Calculated properties

formula & symmetry & system & measured & theory & remark & calculated electronic band gap [eV] \\
\hline
tetragonal HfO$_2$ & - & [110] axis strained uniaxially by -1% & unstrained HfO2 (amorphous): band gap 5.7 eV (electron energy loss spectroscopy) & r2SCAN & - & 5.25 \\
TaPt2 & Immm & +3.6% shear strain between [100] and [010] & - & HSE06 & - & 0.00 \\
SrSiNb2O8 & C2/m & - & - & HSE12s & - & 6.15 \\
Hg3Zn4Se7 & R3 & - & - & SOGGA & doubtful: the gap is so narrow that the bands may be crossed or inverted & 0.10 \\
GaCdBa & P6$_3$/mmc & lattice parameters set to BaCdSn values & - & mBEEF & - & 0.00 \\
Au$_3$Pt$_2$ & R-3m & biaxially strained by +2% in the (0001) plane, cell otherwise fixed & - & PBEsol & - & 0.00 \\
CuBiO$_2$ & P6$_3$/mmc & lattice parameters set to YCuO$_2$ values & - & evGW0@r2SCAN & - & 0.89 \\
GeS$_2$ & P3$_1$21 & biaxial ε$_∥$ = -1.5%, (0001) plane & unstrained GeS2 (phase not stated): band gap 3.4 eV & HISS & - & 3.51 \\
marcasite-type FeSe2 & Pnnm & - & band gap 1.0 eV (orthorhombic) & r2SCANh & - & 1.54 \\
InRh$_3$Ca$_2$ & R-3m & - & - & HSE06 & - & 0.00 \\
W$_3$Ti$_2$ & R-3m & biaxial ε$_∥$ = +2%, (0001) plane & - & HSE06 & - & 0.00 \\
CdZn2HgSeTe3 & Cm & -1% biaxial strain in the (001) plane & - & HSE06 & - & 1.12 \\
Ba$_3$SSe$_2$ & Immm & - & - & SCAN+rVV10 & - & 2.35 \\
SnTiBa$_2$O$_6$ & Amm2 & - & - & HSE06 & - & 3.88 \\
ZnNaCsO$_2$ & C2/c & - & - & optB88-vdW & - & 2.28 \\
V$_3$Zr$_3$SiAs$_2$ & P-62m & lattice parameters set to Zr$_3$Ti$_3$SiAs$_2$ values & - & HSE06 & - & 0.00 \\
SnGeSe4 & C2/m & -0.75% biaxial strain in the (100) plane & - & r2SCAN+D3(BJ) & - & 0.36 \\
In2Al3As2Sb3 & R3m & -4.5% biaxial strain in the (0001) plane, other dimensions held & - & GW (G0W0 from r2SCAN) & - & 1.49 \\
Pt4Ni & I4/m & - & - & MS-B86bl & - & 0.00 \\
Zn$_3$CdS$_3$Te & P3m1 & under an applied pressure of 1 GPa & - & GLLB-SC & - & 0.79 \\
IrNaAg$_2$H$_6$ & Fm-3m & - & - & r2SCAN & - & 3.22 \\
Ti$_3$TaC$_2$Si$_2$ & Pmm2 & - & - & HISS & - & 0.00 \\
KICl & P1 & - & - & PBEsol+D3(BJ) & - & 1.90 \\
Hf$_2$N & Pnnm & - & - & PBEsol & - & 0.00 \\
NbP2 & C2/m & +0.5% biaxial strain in the (001) plane & - & HSEsol & doubtful: the cell isn't fully relaxed & 0.00 \\
SnGeS$_3$ & R-3 & - & SnGeS3 (P21/c): band gap 2.23 eV & evGW@r2SCAN & - & 1.01 \\
Al$_2$GaScN$_4$ & P4mm & under an applied pressure of 2 GPa & - & MS0 & - & 1.37 \\
PdAu$_2$In$_2$ & P-3m1 & - & - & HISS+SOC & - & 0.00 \\
RbBrF2 & P63/mmc & - & - & HSE06 & - & 4.63 \\
NiCoHfSi$_2$ & I-4m2 & - & - & r2SCAN+SOC & - & 0.00 \\
ZnSnTe$_2$ & P3m1 & - & - & PBE0-1/3 & - & 1.44 \\
SnPbS$_2$ & R3m & - & SnPbS2 (Pnma): optical gap 1.05 eV & revPBE0 & - & 1.83 \\